crystal; space group; case; theory; result; experiment
AlBN2; Pm; biaxially strained by +0.75% in the (100) plane; r²SCAN+rVV10; "length of lattice vector a 3.123 angstrom; unit-cell parameter b 2.803 angstrom; cell parameter along the c axis 4.457 angstrom; calculated density 2.871 g/cc; mean nearest-neighbour (NN) spacing 1.531 angstrom; minimum first-shell distance around N 1.368 angstrom"; -
Zn3MoN4; Pmn21; biaxially strained by -2% in the (001) plane; r²SCAN; "length of lattice vector a 6.369 angstrom; unit-cell parameter b 5.510 angstrom; cell parameter along the c axis 5.379 angstrom; calculated density 6.125 g/cc; mean nearest-neighbour (NN) spacing 1.911 angstrom; minimum first-shell distance around Mo 1.853 angstrom"; Zn3MoN4 (Pmn21): a = 6.549, b = 5.673, c = 5.311 Å (295 K, diffraction, on the paper's own axes)
NbS2; R-3m; -1% biaxial strain in the (0001) plane; r²SCAN+D3(BJ); "length of lattice vector a 3.336 angstrom; cell parameter along the c axis 18.18 angstrom; calculated density 4.464 g/cc; mean nearest-neighbour (NN) spacing 2.467 angstrom; minimum first-shell distance around Nb 2.467 angstrom; longest Nb bond length in the first coordination shell 2.467 angstrom"; unstrained NbS2 (phase not stated): density = 4.4 g/cm³
Ga2CO; P-4m2; -; HSE; "length of lattice vector a 3.342 angstrom; cell parameter along the c axis 4.339 angstrom; calculated density 5.737 g/cc; mean nearest-neighbour (NN) spacing 1.970 angstrom; mean bond length at the Ga site for 4-fold coordination 1.994 angstrom"; -
AlSiCN; P3m1; -2.4% uniaxial deformation along [11-20]; r²SCAN; "length of lattice vector a 3.084 angstrom; cell parameter along the c axis 5.035 angstrom; calculated density 3.297 g/cc; mean nearest-neighbour (NN) spacing 1.837 angstrom; minimum first-shell distance around Al 1.884 angstrom; longest Al bond length in the first coordination shell 1.998 angstrom"; -
RhNiCuGa; F-43m; -; r²SCAN; "length of lattice vector a 5.812 angstrom; calculated density 9.976 g/cc; mean nearest-neighbour (NN) spacing 2.517 angstrom"; -
MnCo3B2; Fmm2; -; r²SCAN; "length of lattice vector a 4.193 angstrom; unit-cell parameter b 7.172 angstrom; cell parameter along the c axis 7.079 angstrom; calculated density 7.905 g/cc; mean nearest-neighbour (NN) spacing 2.124 angstrom; mean bond length at the Mn site for 15-fold coordination 2.482 angstrom"; -
In2GaPSb2; P3m1; -; r²SCAN; "length of lattice vector a 4.381 angstrom; cell parameter along the c axis 10.77 angstrom; calculated density 5.320 g/cc; mean nearest-neighbour (NN) spacing 2.619 angstrom"; -
SrW2O6; C2/m; -; HSE; "length of lattice vector a 5.075 angstrom; unit-cell parameter b 8.805 angstrom; cell parameter along the c axis 5.649 angstrom; calculated density 7.273 g/cc; mean nearest-neighbour (NN) spacing 1.959 angstrom; β (conventional cell) 94.15 degrees"; -
In2CO; I-42d; -; r²SCAN; "length of lattice vector a 5.008 angstrom; cell parameter along the c axis 10.45 angstrom; calculated density 6.528 g/cc; mean nearest-neighbour (NN) spacing 2.181 angstrom"; -
In3Ga2P4Sb; R3m; -; r²SCAN; "length of lattice vector a 4.131 angstrom; cell parameter along the c axis 51.18 angstrom; calculated density 4.805 g/cc; mean nearest-neighbour (NN) spacing 2.480 angstrom"; -
rock-salt PbTe; Fm-3m; -; r²SCAN; "length of lattice vector a 6.535 angstrom; calculated density 7.969 g/cc; mean nearest-neighbour (NN) spacing 3.267 angstrom; minimum first-shell distance around Pb 3.267 angstrom; longest Pb bond length in the first coordination shell 3.267 angstrom"; a = 6.461 Å (single crystal, undoped), density = 8.16 g/cm³ (given as specific gravity)